First-principles data

According to DFT (PBEsol), Zr3Se5Te (R3) (-4.5% biaxial strain in the (0001) plane, other dimensions held) has a near-Fermi-level density of states (DOS, window half-width ≈ 0.2 eV) of 0.215 states/eV per atom.
According to PBEsol+D3, In2Al2NAs3 (Cmmm) has a near-Fermi-level density of states (DOS, window half-width ≈ 0.2 eV) of 0.381 states/eV per atom.
At the r2SCAN meta-GGA level, BiVH6 (R-3) shows a near-Fermi-level density of states (DOS, window half-width ≈ 0.2 eV) of 0.758 states/eV per atom, a spin polarization ratio near the Fermi energy of 95.29 % and a maximum site-projected spin moment of 1.790 Bohr magnetons.
At the HSE06 hybrid DFT level, RuSe2 (P42/mnm) (remark: doubtful: the average over energy may be far from the value at the Fermi level itself, and can even change the other way) shows a near-Fermi-level density of states (DOS, window half-width ≈ 0.2 eV) of 0.299 states/eV per atom.
According to rev-vdW-DF2, Pt2ZnGe2 (P-3m1) (at 2 GPa) has a near-Fermi-level density of states (DOS, window half-width ≈ 0.2 eV) of 0.419 states/eV per atom.
According to SOGGA, Ti4IrNi3 (R-3m) (-0.8% biaxial strain in the (0001) plane) has a near-Fermi-level density of states (DOS, window half-width ≈ 0.2 eV) of 1.183 states/eV per atom, an E_strained − E_unstrained of 1.642 meV/atom and a mean in-plane normal stress in the tension-positive convention of -2.301 GPa.
At the WC level, MnCoGe (P63/mmc) shows a near-Fermi-level density of states (DOS, window half-width ≈ 0.2 eV) of 0.769 states/eV per atom, a spin polarization ratio near the Fermi energy of -9.08 % and a maximum site-projected spin moment of 2.497 Bohr magnetons. As measured, it has an ordered moment of 2.4 μB (hexagonal Ni2In-type, for Mn, NMR).
According to DFT (PBEsol), Ga4NAs3 (Cm) (+2.25% shear strain between [010] and [100]) has a near-Fermi-level density of states (DOS, window half-width ≈ 0.2 eV) of 0.061 states/eV per atom, an E_strained − E_unstrained of 1.188 meV/atom and a shearing stress (τ) of 0.849 GPa.
At the HSEsol level, Ca2PtCuAl4 (Amm2) shows a near-Fermi-level density of states (DOS, window half-width ≈ 0.2 eV) of 0.338 states/eV per atom.
At the SCAN+rVV10 level, Nb3V3Fe2 (C2/m) shows a near-Fermi-level density of states (DOS, window half-width ≈ 0.2 eV) of 0.626 states/eV per atom.
According to SCAN, RhAgNiAl5 (P3m1) (at 2 GPa) has a near-Fermi-level density of states (DOS, window half-width ≈ 0.2 eV) of 0.221 states/eV per atom.
At the DFT (PBEsol) level, Pd2CoSn4 (C2/m) (+1.5% biaxial strain in the (001) plane) shows a near-Fermi-level density of states (DOS, window half-width ≈ 0.2 eV) of 0.459 states/eV per atom, an E_strained − E_unstrained of 2.708 meV/atom and a mean in-plane normal stress in the tension-positive convention of 1.437 GPa.
According to DFT (PBEsol), Al3BN3P (Cm) has a near-Fermi-level density of states (DOS, window half-width ≈ 0.2 eV) of 0.045 states/eV per atom.
At the r2SCAN meta-GGA level, CoCN2 (P63/mmc) shows a near-Fermi-level density of states (DOS, window half-width ≈ 0.2 eV) of 0.334 states/eV per atom.
At the vdW-DF-cx level, PdIn (Pm-3m) (+3% biaxial strain in the (111) plane, other dimensions held) shows a near-Fermi-level density of states (DOS, window half-width ≈ 0.2 eV) of 0.389 states/eV per atom, an average electron speed at the Fermi level of 9.186 10⁵ m/s, an E_strained − E_unstrained of 24.13 meV/atom and a mean in-plane normal stress in the tension-positive convention of 6.764 GPa.
According to HSE06 hybrid DFT, FeIr2Ga3 (P4/mmm) (on the lattice of FeCo2Ga3) has a near-Fermi-level density of states (DOS, window half-width ≈ 0.2 eV) of 0.145 states/eV per atom, a shear modulus (VRH average) of 162.0 GPa, a Hill-averaged Young's modulus of 423.6 GPa, an elastic stiffness c11 of 577.8 GPa, an elastic stiffness c12 of 255.1 GPa and an elastic stiffness c13 of 265.7 GPa.
According to WC, Hf2Zr2CN3 (P3m1) (+3% biaxial strain in the (0001) plane) has a near-Fermi-level density of states (DOS, window half-width ≈ 0.2 eV) of 0.260 states/eV per atom.
According to N12, IrAu5 (C2/m) has a near-Fermi-level density of states (DOS, window half-width ≈ 0.2 eV) of 0.561 states/eV per atom, a spin polarization ratio near the Fermi energy of -12.32 % and a maximum site-projected spin moment of 0.488 Bohr magnetons.
According to r2SCAN meta-GGA, Ti4Mo3 (Cm) (+1% biaxial strain in the (010) plane) has a near-Fermi-level density of states (DOS, window half-width ≈ 0.2 eV) of 1.092 states/eV per atom, an E_strained − E_unstrained of 2.669 meV/atom and a mean in-plane normal stress in the tension-positive convention of 2.591 GPa.
At the r2SCAN+SOC level, Ca2GdIr (Cmcm) shows a near-Fermi-level density of states (DOS, window half-width ≈ 0.2 eV) of 0.600 states/eV per atom, a maximum site-projected spin moment of 6.884 Bohr magnetons and a maximum absolute local orbital moment of 0.022 Bohr magnetons.
At the DFT (PBEsol) level, LuBiO2 (R-3m) (+1.5% uniaxial strain along [0001], other dimensions held) shows a near-Fermi-level density of states (DOS, window half-width ≈ 0.2 eV) of 0.133 states/eV per atom, an E_strained − E_unstrained of 2.924 meV/atom and a uniaxial stress (tension positive) of 3.911 GPa.
At the DFT-LDA level, Sc4InSnC2 (P-6m2) shows a near-Fermi-level density of states (DOS, window half-width ≈ 0.2 eV) of 0.452 states/eV per atom.
At the DFT-LDA level, InSc2BSb4 (P-4m2) shows a near-Fermi-level density of states (DOS, window half-width ≈ 0.2 eV) of 0.244 states/eV per atom.
At the AM05 level, MnFe3 (P63/mmc) shows a near-Fermi-level density of states (DOS, window half-width ≈ 0.2 eV) of 1.180 states/eV per atom and a maximum site-projected spin moment of 0.000 Bohr magnetons.
At the r2SCAN+rVV10 level, SrZn2Sb2 (P-3m1) (+2.4% uniaxial strain along [1-100]) shows a near-Fermi-level density of states (DOS, window half-width ≈ 0.2 eV) of 0.032 states/eV per atom.
According to AM05, MnCo2In3 (P4/mmm) has a near-Fermi-level density of states (DOS, window half-width ≈ 0.2 eV) of 0.620 states/eV per atom, a spin polarization ratio near the Fermi energy of -20.13 % and a maximum site-projected spin moment of 2.987 Bohr magnetons.
At the rev-vdW-DF2 level, WSnS2Se2 (P-3m1) shows a near-Fermi-level density of states (DOS, window half-width ≈ 0.2 eV) of 0.263 states/eV per atom.
At the HLE17 level, Mn3B4 (Immm) shows a near-Fermi-level density of states (DOS, window half-width ≈ 0.2 eV) of 0.282 states/eV per atom, a spin polarization ratio near the Fermi energy of 5.21 % and a maximum site-projected spin moment of 2.769 Bohr magnetons. As measured, Mn3B4 (Immm) has an ordered moment of 0.44 μB (orthorhombic, for Mn, 4.2 K, Mn II site).
According to DFT (PBEsol), Cu5AuSn2 (Amm2) (-0.75% biaxial strain in the (001) plane) has a near-Fermi-level density of states (DOS, window half-width ≈ 0.2 eV) of 0.255 states/eV per atom, an E_strained − E_unstrained of 0.794 meV/atom and a mean in-plane normal stress in the tension-positive convention of -1.118 GPa.
According to DFT-LDA, Sc2InO (R-3m) (at 3 GPa) has a near-Fermi-level density of states (DOS, window half-width ≈ 0.2 eV) of 0.306 states/eV per atom and an average electron speed at the Fermi level of 4.909 10⁵ m/s.
According to HSE06 hybrid DFT, Sr6IrO (P-31m) has a near-Fermi-level density of states (DOS, window half-width ≈ 0.2 eV) of 0.558 states/eV per atom.
According to DFT-LDA, BaMn2Ge2 (I4/mmm) (+2% biaxial strain in the (001) plane) has a near-Fermi-level density of states (DOS, window half-width ≈ 0.2 eV) of 0.662 states/eV per atom, a spin polarization ratio near the Fermi energy of -56.28 %, a maximum site-projected spin moment of 1.964 Bohr magnetons, a magnetocrystalline anisotropy energy (MAE, easy axis positive) of 0.386 meV/atom, a MAE per unit volume (positive for easy-axis anisotropy) of 3.139 MJ/m³ and an orbital moment of the most magnetic element of 0.054 Bohr magnetons. When unstrained BaMn2Ge2 (I4/mmm) is measured, the ordered moment is 3.66 μB (for Mn, 2 K, neutron powder diffraction).